{"compound": "In1 La1 O3", "space_group": "P6_3/mmc, no. 194", "system": "uniaxial strain ∥ [11-20]: -3%", "method": "vdW-DF3-opt1", "computed energy gap [eV]": 2.2}
{"compound": "KNaLi2Be4P4", "space_group": "C2/m", "method": "PET-MAD-S 1.6 (machine-learned potential)", "atomic volume [Å³ per atom]": 17}
{"compound": "H2 O4 S1", "space_group": "C2/c, no. 15", "system": "at 1.5 gigapascals", "method": "rVV10", "atomic volume [Å³ per atom]": 10, "observed": "H2 O4 S1 (C2/c) at ambient pressure: volume 11.15 Å³/atom (diffraction)"}
{"compound": "Ag4 Cu4 Ge1", "space_group": "I4/mmm, no. 139", "method": "LDA", "DOS near E_F (about ±0.4 eV) [states/eV per atom]": 0.293}
{"compound": "Al2 Se1 Si1", "space_group": "I-42d, no. 122", "method": "LDA", "hole effective mass (harmonic mean over directions) [m_e]": 0.549, "shear modulus (VRH average) [GPa]": 32.63, "Hill-averaged Young's modulus [GPa]": 84.03, "single-crystal elastic constant C11 [GPa]": 93.54, "single-crystal elastic constant C12 [GPa]": 53.76}
{"compound": "zinc-blende MgSe", "space_group": "F-43m, no. 216", "system": "(111) biaxial strain, ε_∥ = +2.25%, ε_⊥ = 0", "method": "PET-MAD-S 1.6 (machine-learned potential)", "remark": "without LO-TO splitting", "top zone-centre optical mode [cm⁻¹]": 261}
{"compound": "Si", "space_group": "Cmmm, no. 65", "method": "LDA", "computed energy gap [eV]": 0.0, "observed": "Si (phase not stated): band gap 1.12 eV (298 K, indirect, bulk)"}
{"compound": "ordered YInSe2.5S0.5", "space_group": "Cm, no. 8", "system": "uniaxial [001] strain of -4.5%, laterally clamped", "method": "HSE06+D3(BJ)", "computed E_g^dir [eV]": 1.424, "E_strained − E_unstrained [meV atom⁻¹]": 15.23, "uniaxial stress (+ tensile, − compressive) [GPa]": -4.110}
{"compound": "Cs1 Cu1 I2", "space_group": "P4/nmm, no. 129", "method": "MS0", "atomic volume [Å³ per atom]": 39}
{"compound": "Ac4 Cl4 S3 Se1", "space_group": "P-43m, no. 215", "method": "PBEsol", "one-third of the trace of the high-frequency dielectric tensor": 4.949, "directionally averaged long-wavelength refractive index": 2.225, "linear birefringence (e-ray index minus o-ray index)": 0.000}
{"compound": "Li1 Se2 Zr1", "space_group": "P-3m1, no. 164", "system": "uniaxial strain ∥ [0001]: +0.75%", "method": "HSEsol", "DOS near E_F (about ±0.2 eV) [states/eV per atom]": 0.343, "Fermi velocity averaged over the Fermi surface [10⁵ m/s]": 6.091, "E_strained − E_unstrained [meV atom⁻¹]": 0.333, "uniaxial stress (+ tensile, − compressive) [GPa]": 0.660}
{"compound": "B2 Ba1 O6 Zr1", "space_group": "R-3, no. 148", "method": "HSE06", "computed E_g^dir [eV]": 6.077}
{"compound": "O8 Pb1 Sr1 V2", "space_group": "P-3, no. 147", "method": "HSE06+BSE", "exciton binding energy (lowest direct state) [eV]": 1.096, "excitation energy of the lowest-lying bright excitonic state [eV]": 3.011, "n_BSE(589 nm)": 2.136}
{"compound": "Ga3 K3 S2 Se1 Te3", "space_group": "P1, no. 1", "method": "rVV10", "lowest optical phonon frequency at Γ (imaginary shown as negative) [cm⁻¹]": 57.95}
{"compound": "K2ScF5", "space_group": "P4/mmm", "method": "r2SCAN+D3(BJ)-ATM", "remark": "doubtful", "electron effective mass m* [m_e]": 3.56}
{"compound": "chalcopyrite AgInS2", "space_group": "I-42d", "system": "+1% uniaxial strain along [100]", "method": "PBEsol", "remark": "without LO-TO splitting", "top zone-centre optical mode [cm⁻¹]": 311}
{"compound": "K2 O6 Ru1 Ta1", "space_group": "Fm-3m, no. 225", "method": "HSE06", "largest atomic spin magnetic moment [Bohr magnetons]": 1.782}
{"compound": "B6 Nb2 Zn1", "space_group": "P6/mmm, no. 191", "method": "BEEF-vdW", "atomic volume [Å³ per atom]": 9}
{"compound": "Ag1 Rh2 Ti3", "space_group": "P4/mmm, no. 123", "method": "HSE06", "net magnetic moment μ [Bohr magnetons per atom]": 0.4}
{"compound": "Au1 Lu1 Y2 Zn2", "space_group": "P-3m1, no. 164", "method": "r2SCAN-L", "atomic volume [Å³ per atom]": 22}
{"compound": "ordered Mg0.25Cd0.25Zn0.5S0.75Se0.25", "space_group": "Cm, no. 8", "method": "LDA", "K_0 [GPa]": 71}
{"compound": "BeO", "space_group": "P42/mnm", "system": "+4.5% uniaxial strain along [100], other dimensions held", "method": "HISS", "computed energy gap [eV]": 9.9, "observed": "unstrained BeO (P63mc): band gap 10.4 eV"}
{"compound": "Ag1 Ca1 La1 Mg1", "space_group": "Imm2, no. 44", "method": "HSE06", "atomic volume [Å³ per atom]": 29}
{"compound": "Al2TeSSe", "space_group": "Cc", "method": "PBEsol", "remark": "doubtful: two programs disagree under PBEsol", "atomic volume [Å³ per atom]": 28}
{"compound": "ordered SnSSe0.5Te0.5", "space_group": "P3m1, no. 156", "system": "in the unit cell of Ti2S2SeTe", "method": "r2SCAN+rVV10", "DOS near E_F (about ±0.2 eV) [states/eV per atom]": 0.304}
{"compound": "Mg1 N2 Ta1", "space_group": "R-3m, no. 166", "method": "PET-OMat-S (machine-learned potential)", "lowest optical phonon frequency at Γ (imaginary shown as negative) [cm⁻¹]": 197.7}
{"compound": "Ir1 Mn1 Nb1 Ru1", "space_group": "F-43m, no. 216", "system": "-0.5% isotropic strain within the (111) plane", "method": "r²SCAN", "atomic volume [Å³ per atom]": 15}
{"compound": "Ca1 Rh2 Si1 Tl1", "space_group": "I4mm, no. 107", "system": "at 5 gigapascals", "method": "r²SCAN", "cell parameter a [Å]": 4.143, "unit-cell parameter c [Å]": 10.79, "crystal density [g/cm^3]": 8.578, "mean nearest-neighbour (NN) spacing [Å]": 2.541, "average nearest-neighbor distance at the 5-coordinate Tl site [Å]": 2.683}
{"compound": "Ta4CoSi", "space_group": "I422", "system": "+0.8% uniaxial strain along [110]", "method": "HSE03+SOC", "DOS near E_F (about ±0.2 eV) [states/eV per atom]": 0.734, "E_strained − E_unstrained [meV atom⁻¹]": 0.998, "uniaxial stress (+ tensile, − compressive) [GPa]": 2.538}
{"compound": "Au1 Ga1 Mn1", "space_group": "P6_3/mmc, no. 194", "method": "MS-PBEl", "remark": "doubtful: it includes the strain energy of another functional's geometry", "E_form [eV atom⁻¹]": -0.3}
{"compound": "Hf2 P3 Si1", "space_group": "P-4m2, no. 115", "method": "MACE-MPA-0 (machine-learned potential)", "K_0 [GPa]": 146}
{"compound": "Ca2LaTaO6", "space_group": "R-3", "system": "+1.6% biaxial strain in the (0001) plane", "method": "r²SCAN", "perpendicular strain ε_⊥ along the (0001) normal [%]": -1.098}